First-principles data

Within DFT (PBEsol), monoclinic Be<sub>3</sub>Cd<sub>5</sub>S<sub>7</sub>Te in Cm is found to have an orientationally averaged effective hole mass (harmonic average) of 0.509 m_e and a median optical transition energy of 5.567 eV.

Ni2PdAl in P4/mmm was studied in OFR2, where its ΔE<sub>f</sub> equals -0.5 eV atom⁻¹.

Within HLE17, tetragonal Zn<sub>3</sub>Pt<sub>12</sub>Cr in P4/mmm is found to have a computed electronic band gap of 0.0 eV.

CoPt3Ni3 in Imm2 (on the lattice of CoAu3Ni3) was studied in DFT (r2SCAN), where its net magnetization equals 0.8 μ_B/atom.

orthorhombic Ag<sub>2</sub>Mo in Immm was studied in hybrid DFT (HSE06) (remark: doubtful: it includes the strain energy of another functional's geometry), where its ΔE<sub>f</sub> equals 0.7 eV atom⁻¹.

Within MACE-MPA-0 (machine-learned potential), defect chalcopyrite HgGa2Te4 in I-4 is found to have a volume of 34 Å³ per atom.

monoclinic ordered Cd<sub>2</sub>Ge<sub>0.5</sub>Si<sub>0.5</sub>O<sub>4</sub> in P2/m (keeping the Cd<sub>4</sub>SnSiO<sub>8</sub> lattice) was studied in mBJ (remark: doubtful), where its orientationally averaged effective hole mass (harmonic average) equals 6.401 m_e.

Within AM05, tetragonal Sn<sub>2</sub>Rh in I4/mcm ((001) biaxial strain, ε = -1%) is found to have a D(E) averaged from about 0.2 eV below to about 0.2 eV above E<sub>F</sub> of 0.408 states/eV per atom.

Within hybrid DFT (HSE06), monoclinic Ag<sub>3</sub>NaK<sub>2</sub>C<sub>6</sub> in C2/m is found to have an average distance from the Na site to its 8 nearest neighbors of 2.917 Å.

Within PET-OMat-S (machine-learned potential), Lu6TeSSe in Cm is found to have a volume of 25 Å³ per atom.

orthorhombic Cu<sub>7</sub>Ru<sub>2</sub> in Immm was studied in MACE-MPA-0 (machine-learned potential), where its volume equals 13 Å³ per atom.

rhombohedral OsP<sub>6</sub>O<sub>12</sub> in R-3 was studied in HSE06+D3(BJ), where its net magnetization equals 0.1 μ_B/atom.

Within OFR2, trigonal AsAl<sub>3</sub>N<sub>2</sub>P<sub>2</sub> in P3m1 is found to have a ΔE<sub>f</sub> of -0.5 eV atom⁻¹.

rhombohedral VTaCN in R-3m was studied in SevenNet-0 (machine-learned potential), where its volume equals 10 Å³ per atom.

Within DFT (r2SCAN), tetragonal NbO in P4/nmm (keeping the VO lattice) is found to have an avg. NN distance r<sub>NN</sub> of 2.066 Å and an average distance from the Nb site to its 6 nearest neighbors of 2.112 Å.

monoclinic NiHf<sub>2</sub>Si<sub>2</sub> in C2/m (+2.4% (001) biaxial strain, out-of-plane dimension fixed) was studied in hybrid DFT (HSE06), where its D(E) averaged from about 0.2 eV below to about 0.2 eV above E<sub>F</sub> equals 0.367 states/eV per atom, its E<sub>strain</sub> equals 20.62 meV per atom and its mean in-plane normal stress in the tension-positive convention equals 8.453 GPa.

Within rVV10, triclinic C<sub>12</sub>H<sub>14</sub>MnN<sub>4</sub>O<sub>14</sub> in P-1 (under an applied pressure of 1 GPa) (remark: doubtful) is found to have a volume of 9 Å³ per atom. In experiments on C12H14MnN4O14 (P-1) at ambient pressure, the volume is 9.99 Å³/atom (297 K, diffraction).

Ba6IrO in P-31m was studied in hybrid DFT (HSE06), where its compression modulus equals 13 GPa.

Within DFT (r2SCAN), monoclinic InPd<sub>5</sub> in C2/m is found to have a volume of 16 Å³ per atom.

trigonal Ga<sub>2</sub>PdPt<sub>3</sub>Y<sub>2</sub> in P3m1 was studied in r²SCAN+SOC, where its ΔE<sub>f</sub> equals -1.1 eV atom⁻¹.

Within DFT (r2SCAN), HfTi3Si2Ge2 in Pm is found to have a volume of 16 Å³ per atom.

monoclinic Cu<sub>6</sub>Ni in C2/m (-1.5% [010] uniaxial strain) was studied in DFT (r2SCAN), where its volume equals 11 Å³ per atom.

CoPd2 in C2/m (no spin) was studied in HSE12s, where its computed electronic band gap equals 0.0 eV.

orthorhombic ordered Cd<sub>0.75</sub>Hg<sub>0.25</sub>S in Amm2 ((010) biaxial strain, ε = -0.75%) was studied in hybrid DFT (HSE06), where its computed smallest direct gap equals 1.771 eV, its median optical transition energy equals 6.709 eV, its E<sub>strain</sub> equals 0.918 meV per atom and its mean in-plane normal stress in the tension-positive convention equals -0.628 GPa.

Within AM05, hexagonal CsTe in P-62m (under an applied pressure of 0.5 GPa) is found to have a volume of 51 Å³ per atom.

tetragonal Fe<sub>3</sub>Mn in P4/mmm was studied in DFT (LDA), where its D(E) averaged from about 0.2 eV below to about 0.2 eV above E<sub>F</sub> equals 1.120 states/eV per atom, its average Fermi velocity equals 2.384 10⁵ m/s, its near-E<sub>F</sub> spin polarization equals 40.34 % and its largest atomic spin magnetic moment equals 2.221 μB.

monoclinic RuRb<sub>4</sub>O<sub>4</sub> in C2/m was studied in MACE-MPA-0 (machine-learned potential), where its ΔE<sub>f</sub> equals -1.3 eV atom⁻¹.

Within DFT (PBEsol), tetragonal CoSn<sub>2</sub>N<sub>2</sub> in I4/mmm is found to have a computed electronic band gap of 0.0 eV.

tetragonal Pt<sub>4</sub>ScLa<sub>3</sub> in P4/mmm was studied in SevenNet-0 (machine-learned potential) (remark: without LO-TO splitting), where its top zone-centre optical mode equals 172 cm⁻¹.

orthorhombic La<sub>2</sub>Ba<sub>2</sub>S<sub>5</sub> in Ima2 was studied in DFT (PBEsol), where its volume equals 32 Å³ per atom.

tetragonal AgBSe<sub>2</sub> in I-42d was studied in EV93 (remark: doubtful), where its orientationally averaged effective hole mass (harmonic average) equals 0.420 m_e.

monoclinic P<sub>2</sub>TeS<sub>8</sub> in C2/m was studied in revPBE0+SOC, where its computed smallest direct gap equals 2.363 eV.